Within DFT-r2SCAN, trigonal La3Y2LuO9 (lanthanum yttrium lutetium oxide) (P3m1, No. 156) (-0.75% biaxial strain in the (10-10) plane) is found to have a mean atomic volume of 14.8 Å^3/atom. Within rVV10, tetragonal carbon diselenide (P42/mnm, No. 136) (at 2 GPa) (remark: doubtful) is found to have a mh* (harmonic average over directions) of 0.580 m_0. Within DFT-PBEsol, tetragonal Sc3CoPt2 intermetallic (P4/mmm, No. 123) is found to have a net magnetic moment μ of 0.07 μB/atom. Within rev-vdW-DF2, BaClI (C2/m) is found to have a mh* (harmonic average over directions) of 1.621 m_0. triclinic Ag4Zn2SnSiO8 (P1, No. 1) (-2.4% biaxial strain in the (100) plane) was studied in DFT-HSE06, where its a-axis length equals 5.727 Å, its lattice parameter b equals 5.543 Å, its lattice parameter c equals 7.006 Å, its ρ_calc equals 6.250 g/cm³, its mean nearest-neighbour (NN) spacing equals 1.946 Å and its minimum first-shell distance around Sn equals 1.943 Å. monoclinic CsSnH (cesium tin hydride) (P21/m, No. 11) was studied in DFT-r2SCAN, where its electron band mass equals 0.20 m_0. Within MACE-MPA-0 (machine-learned potential), trigonal ZrSiC2 (P3m1, No. 156) (+1.5% biaxial strain in the (0001) plane) is found to have a mean atomic volume of 13.7 Å^3/atom. Within r2SCAN+rVV10, hexagonal molybdenum(IV) selenide (P-6m2, No. 187) (at 4 GPa) is found to have a calculated lowest direct bandgap of 1.589 eV. When MoSe2 (P63/mmc) at ambient pressure is measured, the smallest direct gap is 1.42 eV (bulk). W3MoSe4Te4 (Pm) was studied in r2SCAN+D3(BJ), where its mean atomic volume equals 24.1 Å^3/atom. tetragonal LiBa2CuO4 (lithium barium copper oxide) (P4/mmm, No. 123) was studied in DFT-PBEsol, where its ρ_calc equals 5.714 g/cm³, its mean nearest-neighbour (NN) spacing equals 2.122 Å, its a-axis length equals 5.652 Å, its lattice parameter c equals 3.721 Å and its average of the 8 shortest interatomic distances from the Ba site equals 2.733 Å. Within HSE06+D3(BJ), trigonal HfTa2S2Se4 (P3m1, No. 156) (+4.5% biaxial strain in the (0001) plane, other dimensions held) is found to have a calculated E_gap of 0.00 eV. tetragonal PaAsTe (P4/nmm, No. 129) was studied in SevenNet-l3i5 (machine-learned potential), where its second-order elastic constant C44 equals 31.30 GPa, its Hill-averaged Poisson ratio equals 0.319, its polycrystalline longitudinal sound velocity equals 3.402 km/s, its polycrystalline transverse sound velocity equals 1.753 km/s and its Debye temperature from elastic constants equals 198.2 K. cubic Co7Al intermetallic (Fm-3m, No. 225) (-0.8% biaxial strain in the (001) plane) was studied in DFT-r2SCAN, where its ρ_calc equals 8.242 g/cm³, its mean nearest-neighbour (NN) spacing equals 2.484 Å, its minimum first-shell distance around Co equals 2.484 Å, its longest Co–X distance (X = first-shell neighbor) equals 2.511 Å and its (001) out-of-plane strain equals 1.289 %. hexagonal ScZn5 intermetallic (P6/mmm, No. 191) was studied in vdW-DF-C09, where its D(E) averaged from about 0.2 eV below to about 0.2 eV above EF equals 0.363 states/eV per atom. tetragonal AuPbTeF (P4/nmm, No. 129) was studied in BEEF-vdW, where its mean atomic volume equals 23.6 Å^3/atom. Within vdW-DF-C09, tetragonal Ag2CuIn2 intermetallic (I4mm, No. 107) (remark: doubtful: it includes the strain energy of another functional's geometry) is found to have a formation energy per atom of 0.08 eV atom⁻¹. Mn16SiGe (C2/m) was studied in AM05, where its formation energy per atom equals -0.12 eV atom⁻¹. Within DFT-PBEsol, Ta3Co2Cu (P4/mmm) is found to have a B0 of 224 GPa. hexagonal MnNi7 intermetallic (P-6m2, No. 187) was studied in MACE-MPA-0 (machine-learned potential), where its lowest zone-center optical phonon frequency (negative if imaginary) equals 129.0 cm-1. Within DFT-r2SCAN, ZrNb2VN4 (P2/m) (spins ferromagnetic) is found to have a D(E) averaged from about 0.4 eV below to about 0.4 eV above EF of 0.426 states/eV per atom, a spin polarization P close to the Fermi level of 24.31 % and a highest spin magnetic moment among all atomic sites of 1.941 Bohr magnetons. Within DFT-r2SCAN, layered hexagonal MgMoN2 is found to have a mean atomic volume of 9.6 Å^3/atom. Measurements on MgMoN2 (P63/mmc) find a volume of 9.68 Å³/atom (298 K, diffraction). orthorhombic Hg3TeSe2 (Cmc21, No. 36) (-1% uniaxial strain along [001]) was studied in DFT-r2SCAN, where its mean atomic volume equals 31.5 Å^3/atom. Within rVV10, triclinic ZrICl (P-1, No. 2) is found to have a calculated E_gap of 0.39 eV. Within SevenNet-0 (machine-learned potential), monoclinic SrAg2SnS3Se (P2, No. 3) is found to have a B0 of 27 GPa. orthorhombic Fr3RbCu4 intermetallic (Pmmm, No. 47) (+0.5% biaxial strain in the (001) plane) was studied in vdW-DF2, where its mean atomic volume equals 45.5 Å^3/atom. Within optB88-vdW, orthorhombic Sc2MnNi3 intermetallic (Cmmm, No. 65) is found to have a net magnetic moment μ of 0.65 μB/atom. Within DFT-r2SCAN, tetragonal Ca5PdAg4 intermetallic (P4/mmm, No. 123) (+1% uniaxial strain along [100], other dimensions held) is found to have a calculated E_gap of 0.00 eV. MgAc2O4 (I4/mmm) was studied in N12, where its static dielectric constant κ equals 40.9. Within DFT-r2SCAN, BaMgAgGa (R3m) (+2.4% uniaxial strain along [0001]) is found to have an a-axis length of 4.716 Å, a lattice parameter c of 18.00 Å, a ρ_calc of 4.874 g/cm³, a mean nearest-neighbour (NN) spacing of 2.912 Å, a minimum first-shell distance around Ag of 2.748 Å and a longest Ag–X distance (X = first-shell neighbor) of 2.876 Å. tetragonal K2GeBr6 (I4/m, No. 87) was studied in DFT-r2SCAN, where its ρ_calc equals 3.726 g/cm³, its mean nearest-neighbour (NN) spacing equals 2.705 Å, its a-axis length equals 7.200 Å, its lattice parameter c equals 10.84 Å and its d_avg (Br site to first-shell neighbours) equals 2.497 Å. Within r2SCAN+D3(BJ), C2H4N2O2 (P21/c) (at 6 GPa) (remark: doubtful) is found to have a mh* (harmonic average over directions) of 2.412 m_0. Within B3LYP, monoclinic Y2ScBiS6 (yttrium scandium bismuth sulfide) (C2/m, No. 12) is found to have a calculated lowest direct bandgap of 1.936 eV.